When LuY2Cu (space group P4/mmm, tetragonal) is calculated with vdW-DF2, the volume per atom is 27.0 Å³/atom.
We ran r2SCAN+D4 on Mg2C (space group Fm-3m) and found that its volume per atom is 13.2 Å³/atom.
We ran optB88-vdW on rocksalt ScN (space group Fm-3m, cubic) ((110) plane strained biaxially by +1.5%) and found that its volume per atom is 11.7 Å³/atom. Experiment gives unstrained ScN (Fm-3m) a volume of 10.94 Å³/atom (diffraction).
We ran HSE on ZrMo2C (space group P63/mmc, hexagonal) and found that its volume per atom is 14.8 Å³/atom.
When BaZn2GeSn (space group I4mm, tetragonal) is calculated with GGA-PBEsol, the volume per atom is 23.0 Å³/atom.
When BeZn3Te4 (space group P-43m) (+3% biaxial strain in the (001) plane) is calculated with TM, the volume per atom is 26.9 Å³/atom.
We ran DFT-LDA on Ni2AgCuIn2 (space group P3m1, trigonal) and found that its volume per atom is 14.4 Å³/atom.
When Fr2PI4Br (space group I4mm, tetragonal) is calculated with HSE, the volume per atom is 50.2 Å³/atom.